Calculated properties

| crystal | space group | case | method | remark | result | experiment |
|---|---|---|---|---|---|---|
| MoO3 | P-1 | - | rev-vdW-DF2 | - | energy of formation -2.03 eV per atom | MoO3 (molybdite, Pnma): formation enthalpy = -745.2 kJ/mol (298.15 K) |
| Li$_6$NiO$_7$Sc$_2$ | P-1, no. 2 | - | the Bethe-Salpeter equation (on r²SCAN's bands) | - | binding energy of the lowest singlet exciton by the Bethe-Salpeter equation 2.334 eV; height of the lowest singlet exciton above the lowest triplet 961.2 meV; best-polarised oscillator strength of the first bright exciton 0.6 per nm³; total oscillator strength of the first bright exciton 0.19 per nm³; separation of the lowest singlet from the first that isn't dark 1726 meV; height of the first bright exciton above the lowest singlet 2225 meV | - |
| NdCdPO | P4/nmm | - | HSE06 hybrid DFT | 4f levels left out | calculated band gap 2.02 eV | - |
| cubic perovskite BaNbO$_3$ (211) surface | - | - | r2SCAN meta-GGA | - | surface energy 1.49 J/m² | - |
| Hf$_4$STe | P-3m1, no. 164 | - | r2SCAN meta-GGA | - | density 11.37 g/cm³; energy above competing phases 76 meV/atom; cohesive energy 5.96 eV/atom; states at Fermi level 0.33 per eV per atom | - |
| AgGaO$_4$Zn$_2$ | I-42m, no. 121 | - | HSE06 hybrid DFT | - | calculated least direct gap 1.91 eV | - |
| Al$_7$N$_8$Y | P3m1, no. 156 | - | r2SCAN meta-GGA | - | net moment 0.00 μB per atom | - |
| As$_3$Lu$_3$MgTe | I-43m, no. 217 | - | r2SCAN meta-GGA | - | energy of formation -1.46 eV per atom | - |
| NaLa2Ga3GeAs4O2 | P3m1 | temperature: 300 | Boltzmann equation in r²SCAN | - | mean width of the phonons, as a share of their frequency, in r2SCAN at 300 K 1.3 %; share of the lattice thermal conductivity that is tunnelling between modes at 300 K by the Boltzmann equation in r2SCAN 2.06 % | - |
| GaAl6Sb7 | P63 | - | r2SCAN meta-GGA | - | energy of formation -0.26 eV per atom | - |
| CuHfTe$_3$Tl | P2$_1$/m, no. 11 | - | r²SCAN+rVV10 | - | energy of formation -0.62 eV per atom | - |
| ZrW2N4 | Pmc21 | - | r2SCAN meta-GGA | - | volume 11.4 Å³ per atom | - |
| SnTe | P63mc | (0001) surface | r²SCAN+rVV10 | - | surface energy 0.38 J/m² | - |
| Lu2W3O12 | P-421m | pH: 7 | a Pourbaix diagram (r²SCAN, with tabulated energies of ions and oxides) | - | driving force to decompose in water at pH 7 and 1.23 V 0.06 eV per atom; share of its atoms other than O and H that dissolve or leave as gas at pH 7 and 1.23 V 100 %; volume of the solids with oxygen that it turns into at pH 7 and 1.23 V, over its own 0.0 | - |
| ZnC$_3$H$_9$P$_2$O$_6$N·H$_2$O | P-1, no. 2 | - | HSE06+D3 | - | calculated least direct gap 6.93 eV; density 2.22 g/cm³; energy above competing phases 110 meV/atom | - |
| PbCu2O2 | C2/c | temperature: 300 | r²SCAN+U | - | lattice thermal conductivity along c at 300 K by the Boltzmann equation in r2SCAN+U 3.50 W/(m K) | - |
| O$_{38}$TiW$_{18}$ | P3, no. 143 | - | r2SCAN meta-GGA | - | bulk modulus 236 GPa | - |
| PbSc3Te6 | C2/m | - | DFT (PBEsol) | - | energy of formation -0.95 eV per atom | - |
| Cd$_2$OTe | I-42d, no. 122 | - | Boltzmann equation in r²SCAN | - | share of the lattice thermal conductivity that is tunnelling between modes at 300 K by the Boltzmann equation in r2SCAN 3.94 %; mean width of the phonons, as a share of their frequency, at 300 K by the Boltzmann equation in r2SCAN 2.04 % | - |
| Au$_3$Sb$_3$Sc$_2$ | Imm2, no. 44 | - | r2SCAN meta-GGA | - | energy of formation -0.68 eV per atom | - |
| BSc$_3$Sn | Pm-3m, no. 221 | - | r2SCAN meta-GGA | - | density 4.37 g/cm³; energy above competing phases -11 meV/atom; cohesive energy 4.99 eV/atom; states at Fermi level 0.24 per eV per atom | - |
| molybdenum sulfoselenide (MoSeS) | P-3m1, no. 164 | temperature: 300 | Boltzmann equation in r²SCAN+rVV10 | - | mean lattice thermal conductivity at 300 K by the Boltzmann equation in r2SCAN 45.98 W/(m K); lattice thermal conductivity in its worst direction at 300 K by the Boltzmann equation in r2SCAN 1.11 W/(m K); ratio of the lattice thermal conductivity in r2SCAN with dispersion forces at 300 K in the best direction to that in the worst 61.7; mean width of the phonons, as a share of their frequency, in r2SCAN with dispersion forces at 300 K 0.2 %; share of the lattice thermal conductivity that is tunnelling between modes at 300 K by the Boltzmann equation in r2SCAN 0.18 % | - |
| OsGaAl | Fdd2 | - | Meep, on r²SCAN with the gap of HSE06 | - | wire-grid extinction ratio at 365 nm 33.4 dB; wire-grid transmittance at 365 nm 60 % | - |
| cristobalite-type boron orthophosphate | - | - | r²SCAN+rVV10 | - | energy of formation -2.52 eV per atom | - |
| IrSi$_3$Tc | Pbcn, no. 60 | - | DFT (PBEsol) | - | net moment 0.00 μB per atom | - |
| ClIO | R-3, no. 148 | - | HSE06+D3 | - | net moment 0.00 μB per atom | - |
| PtSn2S6 | P-31m | carriers: electrons, per-atom: 0.05 | r2SCAN meta-GGA | - | superconducting temperature with 0.05 electrons per atom in r2SCAN 9.6 K; superconducting temperature by anisotropic theory with 0.05 electrons per atom in r2SCAN 10.6 K; electron-phonon coupling λ with 0.05 electrons per atom in r2SCAN 0.79; logarithmic mean energy of the phonons that couple with 0.05 electrons per atom in r2SCAN 18.7 meV | - |
| CuKS | Cmcm, no. 63 | - | r²SCAN+rVV10 | - | volume 26.4 Å³ per atom | - |
| MgCN2 | R-3m | - | r2SCAN meta-GGA | - | electronic permittivity by r2SCAN 3.22 | - |
| RuSi$_4$TiV$_{10}$ | I-42m, no. 121 | - | r2SCAN meta-GGA | the magnetic order is undecided | largest atomic moment 0.10 μB; magnetisation 0.05 T; size of the spin polarisation at Fermi level 13 %; lead of parallel spins over the best other order 1 meV per magnetic atom | - |
| rock-salt manganese(II) selenide | - | - | r2SCAN meta-GGA | - | energy of formation -0.90 eV per atom | formation enthalpy = -156 kJ/mol (give or take 0.054, at 298 K, by Knudsen effusion) |
| Y2Zr4O11 | Cm | start: r²SCAN, carriers: holes | G0W0@r²SCAN, with spin-orbit coupling where it matters, at 300 K | - | density-of-states mass of the holes by G0W0 4.49 mₑ | - |